CsCo2ClF5 in Cc by r²SCAN → cell volume per atom 17.0 Å^3/atom
Na2CuF5 in P4/m by r²SCAN → ρ_calc 2.93 g cm⁻³, energy relative to the most stable decomposition products 77 meV/atom, cohesion energy 3.62 eV/atom
vanadium antimonate (VSbO4) in I41md, start: HSE06 by G0W0@HSE06 → Eg (G0W0/HSE06) 2.16 eV, G0W0/HSE06 lowest spin-allowed direct bandgap 2.77 eV, CBM spin splitting ΔE_CBM (G₀W₀/HSE06) 0.27 eV, VBM exchange splitting ΔEex (G₀W₀/HSE06) 2.14 eV
1T-germanium diiodide by r2SCAN+rVV10 → theoretical band gap Eg 2.18 eV; vs observed: band gap = 2.59 eV (optical measurement)